Computed values

Task: estimate the GGA-PBEsol result for monoclinic Ti2N2O (010) (Cc) (7.7 Å thick).
Answer: surface energy γ 1.31 J/m²

Task: estimate the DFT-LDA result for ZrTiSi2 (Pmn21).
Answer: D(E) averaged from about 0.2 eV below to about 0.2 eV above EF 0.282 states/eV per atom

Task: estimate the GGA-PBEsol result for monoclinic Li3In2CoO6 (C2/m) (remark: doubtful).
Answer: directional harmonic mean hole mass ⟨1/mh*⟩⁻¹ 4.847 m0

Task: estimate the GGA-PBEsol result for Br-site S (SBr) in rhombohedral NaTiNBr (R3m) (with 14.3% sulfur).
Answer: cell parameter a 3.296 Å, c lattice constant 19.83 Å, avg. dopant–NN distance (15 neighbors) 3.039 Å and relative change in mean atomic volume -1.643 %

Q: What does HSE06@PBE give for orthorhombic Ag2GeS3 (Cmc21)?
A: The computed E_gap is 1.44 eV.
In experiments on it, the band gap is 1.98 eV (optical absorption edge).

Task: estimate the HSEsol result for cubic MgZnSc4N4F4 (F-43m).
Answer: computed E_gap 2.93 eV

Q: What does GGA-PBE give for rhombohedral Mg4Sn3SiN8 (R3m)?
A: The E_form is -0.33 eV atom⁻¹.

Q: What does GGA-PBEsol give for Hg-site In (InHg) (site 3 of 5) in rhombohedral Cd2Hg5Te7 (R3m) (with 6.67% indium)?
A: The cell parameter a is 4.619 Å, the avg. dopant–NN distance (4 neighbors) is 2.845 Å and the relative change in mean atomic volume is 0.719 %.

Q: What does r2SCAN meta-GGA give for neutral antisite C on the Nb sublattice (CNb) in tetragonal TaNb2C3 (I4/mmm) (30-atom cell, μi = μi(pure element))?
A: The energy of formation is 7.62 eV.

Task: estimate the GGA-PBE result for a neutral native Si interstitial (Si_i) in diamond cubic elemental silicon (Fd-3m) (32-atom cell, μi = μi(pure element)) (remark: doubtful: it includes the strain energy of another functional's geometry).
Answer: energy of formation 3.98 eV

Q: What does GGA-PBE give for a sheet of InAl2Se2S (remark: doubtful)?
A: The EA is 4.01 eV.

Task: estimate the GGA-PBE result for a neutral Sb vacancy defect (VSb) in trigonal Al2AsSb (P3m1) (36-atom cell, μi = μi(pure element)) (remark: doubtful).
Answer: energy of formation 2.59 eV

Task: estimate the GGA-PBEsol result for tetragonal In2AlAs3 (100) (I-4m2) (8.4 Å thick).
Answer: ionization energy 5.02 eV

Q: What does GGA-PBE give for monoclinic Sb4SeSTe4 (Pm)?
A: The ρ_calc is 5.581 g/cm^3, the mean nearest-neighbour distance is 2.828 Å, the cell parameter a is 7.342 Å, the b is 4.231 Å, the c lattice constant is 10.88 Å and the β (conventional cell) is 102.7 deg.

Task: estimate the SevenNet-0 (machine-learned potential) result for trigonal InGaAlAs3 (11-20) (P3m1) (8.3 Å thick).
Answer: surface energy γ 0.46 J/m²

Task: estimate the GGA-PBE result for a sheet of AlGaTeSe.
Answer: E_form -0.50 eV atom⁻¹

Task: estimate the GGA-PBEsol result for a (100) film of TaZrN (about 8 Å thick).
Answer: D(E) averaged from about 0.2 eV below to about 0.2 eV above EF 0.838 states/eV per atom

Q: What does RPBE give for Ruddlesden-Popper dibarium stannate (001) (13.2 Å thick) (remark: doubtful)?
A: The computed E_gap is 3.00 eV.

Task: estimate the GGA-PBE result for a neutral Cu vacancy defect (VCu) (site 1 of 2) in tetragonal Cu2GaAlS4 (I-4) ((001)-oriented, in-plane biaxial strain of +2.25%, supercell size 32 atoms) (remark: doubtful).
Answer: net spin magnetization integrated over the cell 0.919 Bohr magnetons

Q: What does HSE06@PBE give for the (10-10) surface of GaF3 (R-3c) (7.2 Å film)?
A: The computed direct gap Eg,dir is 5.914 eV.
Experiment gives bulk GaF3 (rhombohedral, R-3c) a band gap of 9.6 eV.

Q: What does r2SCAN+SOC give for hexagonal TaSnS2 (P63/mmc) (remark: doubtful)?
A: The D(E) averaged from about 0.4 eV below to about 0.4 eV above EF is 0.243 states/eV per atom.

Task: estimate the MACE-MPA-0 (machine-learned potential) result for orthorhombic Mg2HgZnO4 (010) (Amm2) (15.9 Å thick).
Answer: surface energy γ 0.69 J/m²

Task: estimate the DFT-LDA result for a sheet of Janus SnSSe (number of layers: 2) (remark: doubtful).
Answer: ionization energy 6.50 eV

Q: What does WC give for a neutral Mg vacancy defect (VMg) (site 2 of 3) in trigonal MgZnO2 (P3m1) (cell size N_atoms = 36) (remark: doubtful: the moment doesn't fit the electron count, so bands are partly filled on this k-mesh)?
A: The net spin magnetization integrated over the cell is 1.746 Bohr magnetons and the largest atomic spin magnetic moment is 0.424 Bohr magnetons.